First-principles data

[DFT-PBEsol] HfV3N4 (space group Cmmm): density of states N(E) averaged over approximately EF ± 0.2 eV = 0.674 states/eV per atom, spin polarization around the Fermi energy = 19.99 %, maximum local spin moment = 0.483 μB
[DFT-PBEsol] Ge3Si (space group P-4m2), -1% biaxial strain in the (100) plane (remark: without LO-TO splitting): highest Γ-point phonon frequency = 402 cm⁻¹
[PET-OMat-S (machine-learned potential)] tetragonal ScCo4Al8 (space group I4/mmm, no. 139), (110) biaxial strain, ε = +1.6%: E_strained − E_unstrained = 5.346 meV per atom, average in-plane stress (tensile positive) = 3.774 GPa
[PBE+D3(BJ)] hexagonal InGaSSe (space group P-6m2, no. 187), (0001) biaxial strain, ε = -1%: E_strained − E_unstrained = 1.690 meV per atom, average in-plane stress (tensile positive) = -1.019 GPa
[LAK] L21 TiNi2Sn: density of states N(E) averaged over approximately EF ± 0.2 eV = 0.621 states/eV per atom, average band velocity magnitude at EF = 3.241 10⁵ m/s
[DFT (LDA)] cubic GaAs (space group F-43m, no. 216), constrained to the GaP lattice: CBM effective mass = 0.29 m₀ [experiment: unstrained GaAs (F-43m): electron mass 0.068 m_e (Γ valley)]
[PET-MAD-S 1.6 (machine-learned potential)] orthorhombic Cu3PSb (space group Pmm2, no. 25) (remark: doubtful: it relaxed to a cell whose proportions differ from the given one's by over 8%): lowest optical-branch frequency at the BZ center (negative for an imaginary mode) = 78.77 cm⁻¹
[TPSS] NaCl-type KI: cell volume per atom = 47.3 Å3/atom [experiment: volume 44.09 Å³/atom (diffraction)]
[rev-vdW-DF2] hexagonal BN, +3.6% shear, axes [1-100] and [11-20]: mean NN distance = 1.437 Å, shortest B–neighbor distance in the first coordination shell = 1.437 Å, longest B–neighbour distance in the first coordination sphere = 1.464 Å
[LAK] orthorhombic BaPbTiSnO6 (space group Ama2, no. 40): calculated bandgap = 3.45 eV
[PBE+D3(BJ)] Nb2SSe3 (space group P3m1): cell volume per atom = 20.6 Å3/atom
[WC] CsCl-type HfOs: density of states N(E) averaged over approximately EF ± 0.2 eV = 0.179 states/eV per atom
[PET-OMat-S (machine-learned potential)] orthorhombic PtNiCu2Al4 (space group Pmmm, no. 47): cell volume per atom = 13.4 Å3/atom
[PBE+U] monoclinic LaTeVO6 (space group Cc, no. 9): magnetization M = 0.22 μB per atom
[DFT-PBEsol] rhombohedral Cd2SSe (space group R3m, no. 160), (0001) biaxial strain, ε = -1%: unit-cell parameter a = 4.170 Å, c lattice constant = 20.86 Å, crystal density = 5.325 g/cc, mean NN distance = 2.545 Å, shortest Cd–neighbor distance in the first coordination shell = 2.518 Å, longest Cd–neighbour distance in the first coordination sphere = 2.632 Å
[DFT-r2SCAN] orthorhombic Zr3TiO8 (space group Pmmm, no. 47): directionally averaged hole effective mass (harmonic mean) = 0.670 m₀
[PBE+D3(BJ)] TaMoSe4 (space group P-6m2): cell volume per atom = 20.5 Å3/atom
[SevenNet-l3i5 (machine-learned potential)] tetragonal SrAl2SnO6 (space group I-42m, no. 121): E_form = -2.44 eV atom⁻¹
[DFT-PBEsol] monoclinic Co2PtPdSi4 (space group Pm, no. 6): Pd-site bond length averaged over the 10 nearest neighbours = 2.617 Å
[DFT-PBEsol] trigonal AuBiSe2 (space group P3m1, no. 156), at a pressure of 2 GPa: density of states N(E) averaged over approximately EF ± 0.2 eV = 0.282 states/eV per atom
[DFT-r2SCAN] tetragonal TiHfCN (space group P4/mmm, no. 123), -0.8% uniaxial strain parallel to [001]: density of states N(E) averaged over approximately EF ± 0.2 eV = 0.293 states/eV per atom, average band velocity magnitude at EF = 6.739 10⁵ m/s, E_strained − E_unstrained = 1.241 meV per atom, applied uniaxial stress (σ > 0 for tension) = -4.726 GPa
[DFT-PBE] cubic BaTiO3 (space group Pm-3m, no. 221), (001) biaxial strain, ε = +2%: cell volume per atom = 13.4 Å3/atom [experiment: unstrained BaTiO3 (Pm-3m): volume 12.89 Å³/atom (diffraction)]
[DFT-PBEsol] Mo6CaS8 (space group R-3), +0.8% uniaxial strain along [0001]: E_strained − E_unstrained = 0.615 meV per atom, applied uniaxial stress (σ > 0 for tension) = 1.441 GPa
[PET-OMat-S (machine-learned potential)] trigonal GaAlAs2 (space group P3m1, no. 156), (0001) biaxial strain, ε = -1.6%: lowest optical-branch frequency at the BZ center (negative for an imaginary mode) = 61.33 cm⁻¹
[HSE06@PBE] rhombohedral Al2PSb (space group R3m, no. 160), +2.4% shear, axes [1-100] and [11-20]: calculated min. direct gap = 0.854 eV
[MACE-MPA-0 (machine-learned potential)] tetragonal Sr2HfRuO6 (space group I4/m, no. 87), (001) biaxial strain, ε = -1%: E_strained − E_unstrained = 2.136 meV per atom, average in-plane stress (tensile positive) = -2.601 GPa
[r2SCAN+rVV10] orthorhombic RbTa2O5 (space group Cmmm, no. 65): density of states N(E) averaged over approximately EF ± 0.4 eV = 0.174 states/eV per atom
[DFT (LDA)] tetragonal Ge3Sn (space group P-4m2, no. 115), (100) biaxial strain, ε = -1%: cell volume per atom = 25.0 Å3/atom
[DFT-r2SCAN] monoclinic HfWTi2Si4 (space group Pm, no. 6), +3% biaxial (010) strain at constant perpendicular cell length: mean NN distance = 2.529 Å, shortest W–neighbor distance in the first coordination shell = 2.605 Å, longest W–neighbour distance in the first coordination sphere = 2.782 Å
[DFT-PBE] tetragonal RbSrClI2 (space group P4/mmm, no. 123), at a pressure of 4 GPa (remark: without LO-TO splitting): highest Γ-point phonon frequency = 329 cm⁻¹
[DFT-PBE] SnZn4O5 (space group R3m): crystal density = 5.660 g/cc, mean NN distance = 2.032 Å, unit-cell parameter a = 3.304 Å, c lattice constant = 42.85 Å, Sn-site bond length averaged over the 4 nearest neighbours = 2.334 Å
[PBE0@PBE] tetragonal MgGeO2 (space group P4mm, no. 99), constrained to the MgSnO2 lattice: calculated bandgap = 3.14 eV